Simulation summary

GGA-PBEsol run on tetragonal Zr5Ni3 (No. 123) finished: mean atomic volume = 17.5 Å³ per atom
PET-OMAD-S (machine-learned potential) run on Al6P5As (P-4m2) finished: mean atomic volume = 20.8 Å³ per atom
r²SCAN run on tetragonal TaTiW4Mo2 (No. 115) finished: mean atomic volume = 16.0 Å³ per atom
r²SCAN run on NaSrTlCl6 (P312) finished: mean atomic volume = 29.2 Å³ per atom
HSE run on ScZr3N (Pm-3m) finished: mean atomic volume = 18.9 Å³ per atom
GGA-PBEsol run on tetragonal Hf2MnRh (No. 123) finished: mean atomic volume = 15.9 Å³ per atom
SG4 run on Tl2HgTe2 (P21/m) finished: mean atomic volume = 30.8 Å³ per atom
r2SCAN+rVV10 run on trigonal AuSnAs (No. 156) finished: mean atomic volume = 21.5 Å³ per atom
EAM (force field) run on tetragonal Ta2W (No. 139) finished: mean atomic volume = 17.2 Å³ per atom
PET-MAD-S 1.6 (machine-learned potential) run on Cu3Ge (Pm-3m) finished: mean atomic volume = 12.4 Å³ per atom
HSE run on Cu2ZnSnS4 (P-42m), -2.4% biaxial strain in the (001) plane finished: mean atomic volume = 19.8 Å³ per atom [measured: unstrained Cu2ZnSnS4 (I-4): volume = 20.02 Å³/atom (293 K, diffraction)]
MACE-MPA-0 (machine-learned potential) run on tetragonal LuAgOSe (No. 129) finished: mean atomic volume = 18.0 Å³ per atom